First-principles data

Cd₃SeTe₂ (P3m1), ordered, space group P3m1, 17% unlike pairs; DFT (r2SCAN); theoretical lowest direct bandgap 0.839 eV
B2 TiRu (Pm3̄m), external pressure of 6 GPa; DFT-LDA; DOS within ~0.2 eV of E_F 0.259 states/eV per atom; ⟨v_F⟩ 7.702 10⁵ m/s
GaAlS₃ (Cc), (001)-plane biaxial strain: +1.5%, cell clamped out of plane; GLLB-SC; m_e* 0.41 m_0
ordered Sn₀.₂Si₀.₈ (R3m); PET-OMat-S (machine-learned potential); lowest zone-center optical phonon frequency (negative if imaginary) 46.58 cm⁻¹
ferroelectric sodium nitrite; PBEsol+D3; cell volume per atom 12.9 Å3/atom; vs measured: volume = 13.83 Å³/atom (diffraction)
Sn₂SiGeO₈ (Pmmm), uniaxial strain ε = +1% along [100]; PBEsol+D3; theoretical lowest direct bandgap 0.857 eV
Hf₂Au (I4/mmm); DFT (PBEsol); lowest zone-center optical phonon frequency (negative if imaginary) 84.79 cm⁻¹
YScAuGa (F4̄3m); DFT (PBEsol); DOS within ~0.4 eV of E_F 0.782 states/eV per atom
Mg₂HfZrO₆ (Fm3̄m); DFT (r2SCAN); formation enthalpy -2.75 eV atom⁻¹
HfVSe₄, 2D sheet, uniaxial strain of -1% parallel to the shortest primitive vector; DFT (PBEsol); in-plane transverse strain 0.162 %
Pb₂SnTiO₆ (Pmm2); DFT (PBE) (remark: doubtful); hole eff. mass (directional harmonic avg.) 0.693 m_0
ordered Mg₀.₅Zn₀.₅O (R3̄m); rigid-ion Morse (force field) (remark: without LO-TO splitting); ω_max(Γ) 708 cm⁻¹